Computed values

Compound & Symmetry & measured & Functional & Volume [Å³/atom] \\
\hline
hexagonal LiBa$_2$AuBi$_2$ & P$\bar{6}$m2, no. 187 & - & HSE & 33.1 \\
hexagonal Pd$_3$Bi & P6$_3$/mmc, no. 194 & - & r²SCAN & 17.3 \\
BrCl & C2/m & - & r2SCAN+rVV10 & 32.9 \\
rhombohedral cadmium hafnate (CdHfO$_3$) & R3c, no. 161 & - & r²SCAN & 12.8 \\
rhombohedral Nb$_2$CO$_2$ & R$\bar{3}$m, no. 166 & - & r2SCAN+rVV10 & 11.9 \\
monoclinic SrLa$_3$Fe$_4$O$_{12}$ & Pm, no. 6 & - & r2SCAN+U & 12.0 \\
hexagonal Li$_7$B$_2$ & P$\bar{6}$m2, no. 187 & - & r²SCAN & 16.5 \\
orthorhombic W$_2$Ru$_5$B$_3$ & Cmc2$_1$, no. 36 & - & r²SCAN & 11.7 \\
monoclinic BaVCl$_3$ & P2$_1$/m, no. 11 & - & r2SCAN+U & 25.9 \\
monoclinic KRhF$_4$ & C2/c, no. 15 & - & r²SCAN & 14.2 \\
orthorhombic ScAlSi & Cmcm, no. 63 & - & r²SCAN & 17.2 \\
monoclinic LuCCl & C2/m, no. 12 & - & r2SCAN+rVV10 & 18.4 \\
monoclinic AgCrO(SO$_4$) & C2/c, no. 15 & - & r2SCAN+U & 11.7 \\
monoclinic RuC$_3$O$_3$I$_2$ & C2/m, no. 12 & - & r2SCAN+rVV10 & 21.5 \\
tetragonal yttrium selenide fluoride (YSeF) & I4/m, no. 87 & YSeF (Pnma): volume = 21.28 Å³/atom (diffraction) & r²SCAN & 22.6 \\
trigonal Nd$_2$Mg$_3$Te$_5$ & P$\bar{3}$m1, no. 164 & - & r2SCAN+rVV10 & 28.5 \\
monoclinic CrVTeBr$_3$ & C2/m, no. 12 & - & r2SCAN+U+rVV10 & 26.3 \\
Ta3CoTe & P4/nmm & - & r2SCAN+rVV10 & 18.7 \\
orthorhombic WSeICl$_2$ & Immm, no. 71 & - & r2SCAN+rVV10 & 26.7 \\
fergusonite-type europium orthoniobate & - & - & HSE & 12.7 \\
rhombohedral CoFe$_3$O$_6$ & R3, no. 146 & - & GGA-PBE & 9.7 \\
cubic cesium silicofluoride (Cs$_2$SiF$_6$) & Fm$\bar{3}$m, no. 225 & volume = 19.52 Å³/atom (diffraction) & r2SCAN0 & 19.3 \\
Gd2Pd2Sn & P4/mbm & - & r²SCAN & 22.4 \\
cubic LaLuZn$_4$ & F$\bar{4}$3m, no. 216 & - & r²SCAN & 19.3 \\